Calculated properties

zincblende ZnS, +1% biaxial strain in the (111) plane | LDA | computed lowest direct band-gap energy E_dir 2.230 eV [measured: unstrained ZnS (zincblende, F-43m): band gap 3.7 eV (300 K)]
ferroelectric orthorhombic ZrO2, -1% biaxial strain in the (010) plane | HSE06 | computed lowest direct band-gap energy E_dir 5.689 eV [measured: unstrained ZrO2 (monoclinic, P21/c): smallest direct gap 5.3 eV (electron energy loss spectroscopy)]
rhombohedral FeBiO3, -1.5% uniaxial strain along [0001], other dimensions held | DD-PBE0 | computed lowest direct band-gap energy E_dir 1.986 eV | maximum atom-resolved spin moment 3.876 μB [measured: unstrained FeBiO3 (R3c): ordered moment 3.75 μB (for Fe)]
LiIBr2 (space group P63/mmc), +1% uniaxial strain along [1-100] | HSE06 | computed lowest direct band-gap energy E_dir 1.772 eV
InAl3AsSb3 (space group Cm), at 1 GPa | GW (G₀W₀@HSE06) | computed lowest direct band-gap energy E_dir 1.347 eV
ordered Ga0.6In0.4P0.8Sb0.2 (space group Imm2), on the lattice of Ga3In2As4Sb | HSE06 | computed lowest direct band-gap energy E_dir 0.356 eV
MgSO4 (space group I-4) | B1WC | computed lowest direct band-gap energy E_dir 7.442 eV
InZn2NO2 (space group Cmc21) | PBEsol | computed lowest direct band-gap energy E_dir 0.272 eV
AlSCl (space group P3m1) | HSE06+D3 | computed lowest direct band-gap energy E_dir 5.178 eV
RbNa2CuO2 (space group Pnnm) | HSE06 | computed lowest direct band-gap energy E_dir 3.243 eV
VLaO4 (space group C2/c), on the lattice of LaNbO4 | TASK | computed lowest direct band-gap energy E_dir 3.740 eV
ordered Cd0.25Zn0.75Se0.5Te0.5 (space group R3m), +2.25% uniaxial strain along [11-20], other dimensions held | DSH | computed lowest direct band-gap energy E_dir 1.148 eV
Ta2O5 (space group Cmmm), at 6 GPa | HSE06 | computed lowest direct band-gap energy E_dir 4.357 eV [measured: Ta2O5 (Amm2) at ambient pressure: band gap 4.0 eV (powder, diffuse reflectance)]
FePTe (space group P21/c) | PBEsol | computed lowest direct band-gap energy E_dir 0.920 eV
CuAt (space group F-43m) | HSE06 | computed lowest direct band-gap energy E_dir 1.318 eV
Sn2Ti3S5Se5 (space group P3m1), at 8 GPa | HSE12 (remark: doubtful) | computed lowest direct band-gap energy E_dir 0.567 eV
CH5NO2 (space group Pc) | HSE06+D3(BJ) | computed lowest direct band-gap energy E_dir 6.981 eV
Li7O2Cl3 (space group I4/mmm) | DD-RSH-CAM | computed lowest direct band-gap energy E_dir 9.010 eV
Ca2SF2 (space group P-3m1) | AM05 | computed lowest direct band-gap energy E_dir 3.922 eV
KTlO2 (space group P63/mmc), on the lattice of KInO2 | B1WC | computed lowest direct band-gap energy E_dir 2.408 eV
Mg2ZnN2 (space group I4/mmm), +2% uniaxial strain along [100], other dimensions held | TM | computed lowest direct band-gap energy E_dir 0.319 eV
BaO2 (space group Cmcm) | MGGAC | computed lowest direct band-gap energy E_dir 3.573 eV
BeO (space group Pm-3n), at 5 GPa | PBEsol+D3(BJ) | computed lowest direct band-gap energy E_dir 5.247 eV [measured: BeO (wurtzite, P63mc) at ambient pressure: band gap 10.6 eV]
ZnBeSe2 (space group Pna21) | B1WC | computed lowest direct band-gap energy E_dir 3.547 eV